Simulation summary

Ti2Ag2SiGe [No. 31], (100) slab, 3.8 Å thin film by r²SCAN => E_surf 1.4 J/m^2
CaCl2 [Fm-3m] by LDA => V/N 23 Å³ per atom; vs experiment: CaCl2 (Pnnm): volume = 28.09 Å³/atom (diffraction)
In3Se2S [No. 8], atomically thin sheet, thickness 1 layer by rev-vdW-DF2 => ΔEf -0.5 eV per atom
In2TeSe [No. 8], atomically thin sheet, 2-layer by PBE+D3(BJ) => cleavage energy Ecl 0.3 J/m^2
CdI2-type hafnium(IV) selenide, atomically thin sheet, 2-layer by PBE => calculated smallest valence-to-conduction band gap at the same k-point 1.500 eV; vs experiment: bulk HfSe2 (1T, P-3m1): smallest direct gap = 2.02 eV (reflectivity)
GeSi5N8 [No. 82], neutral V_{N} (next to 1 Ge and 2 Si), 28-site supercell by PBE0@PBE => calculated largest gap near EF 1.729 eV, calculated energy gap between occupied and unoccupied states 1.683 eV, total spin magnetic moment of the cell 0.999 μB, largest single-site spin moment (m_max) 0.167 μB
Pb3Se2Te [P21/m], (010) surface, 8.8 Å film by PBE => ionization potential 4.6 eV
Cs4BrCl3 [No. 229] by PET-OMat-S (machine-learned potential) => polycrystalline shear wave velocity 1.366 km/s, Debye temperature derived from elastic moduli 134.1 K
Ag3Au, (0001) slab, ca. 7 Å thick by revPBE => electron work function 4.5 eV
auricupride (Cu3Au), neutral V_{Au}, 32-site supercell by r²SCAN => density of electronic states g(E) within roughly 0.4 eV on either side of the Fermi level 0.286 states/eV per atom
B6P5N, sheet by PBEsol => ionization potential 5.2 eV
ZnSiAsSb, (11-20) slab, ~8 Å thick, indexed on the ordered crystal's axes, outermost As replaced by P by PBEsol => ionization potential 5.0 eV
MnP-type tungsten monophosphide [No. 62] by PBEsol => density of electronic states g(E) within roughly 0.2 eV on either side of the Fermi level 0.398 states/eV per atom
Al2CuNi [No. 123] by LDA => softest optical mode frequency at q = 0 (negative if unstable) 156.0 cm-1
SiGe [No. 4], neutral V_{Si} (site 1 of 8), 32-site supercell by LDA => calculated energy gap between occupied and unoccupied states 0.000 eV
VMoS4 [No. 187], neutral v_{S} (next to 3 V), 24-site supercell by PBE+D3(BJ) => average outward movement of the atoms coordinating the defect site 0.188 Å, largest atomic shift in the host crystal 0.521 Å
RbCsO2 [No. 44], (100) slab, 8.4 Å thin film by SevenNet-0 (machine-learned potential) => E_surf 0.3 J/m^2
Nb3Te4 [No. 176], (0001) slab, 3.6 Å thin film by PBEsol => E_surf 0.6 J/m^2
hcp elemental rhodium, (0001) slab, 4.4 Å thin film by LDA (remark: doubtful: it includes the strain energy of another functional's geometry) => E_surf 2.6 J/m^2
VTa2C3 [No. 71], (001) slab, 4.7 Å thin film by PBE => electron work function 4.2 eV
cotunnite-type calcium dihydride [No. 62], neutral H_{i}, 24-site supercell by PBEsol => total spin magnetic moment of the cell 1 μB, largest single-site spin moment (m_max) 0.051 μB
argentic oxide [No. 131], N_{O}, 12.5% N doping by r²SCAN => lattice constant a 3.223 Å, cell length c 5.535 Å, average distance from the dopant site to its 4 nearest neighbors 2.098 Å, atomic volume change ΔΩ/Ω0 -1.014 %
cubic indium monophosphide [No. 216], (110) slab, 8.4 Å thin film by r²SCAN (remark: doubtful: it includes the strain energy of another functional's geometry) => E_surf 0.7 J/m^2; vs experiment: surface energy = 0.86 J/m² ((110) face, fracture surface energy)
rutile (titanium(IV) oxide), (001) slab, 5.9 Å thin film by LDA => electron affinity (EA) 4.6 eV; vs experiment: TiO2 (rutile, P42/mnm): electron affinity = 3.9 eV (approximate)
CoNiB2 [Amm2], (010) surface, 7.3 Å film by LDA => electron work function 5.2 eV
Nb2CN [No. 164] by PET-MAD-S 1.6 (machine-learned potential) => V/N 11 Å³ per atom
TaNb3Co8 [P-4m2], Hf substituting for Nb (next to 12 Co and 4 Nb), 1 in 6 by PBEsol => density of electronic states g(E) within roughly 0.4 eV on either side of the Fermi level 1.397 states/eV per atom
Sb6SSe2Te6 [No. 8], neutral Sb_{Te} (site 1 of 4), 30-site supercell by r2SCAN+D3(BJ) => average outward movement of the atoms coordinating the defect site -0.100 Å, largest atomic shift in the host crystal 0.203 Å
ScIn2AlN4 [Cm], (010) surface, 6.8 Å film by r²SCAN => avg. NN distance rNN 1.954 Å, film thickness measured between the outermost atomic centers 5.463 Å, separation of the closest pair of atoms 1.800 Å
Ca5Ba [No. 12] by PBE => density of electronic states g(E) within roughly 0.2 eV on either side of the Fermi level 1.290 states/eV per atom, Hill-averaged shear modulus GH 7.30 GPa, Hill Young's modulus EH 18.85 GPa, νH 0.290, speed of sound (longitudinal, polycrystalline) 3.462 km/s, polycrystalline shear wave velocity 1.881 km/s
SnTiSe4 [No. 74], (110) slab, 7.8 Å thin film by PBEsol => E_surf 0.3 J/m^2
MoTe2, sheet by r²SCAN => electron affinity (EA) 3.9 eV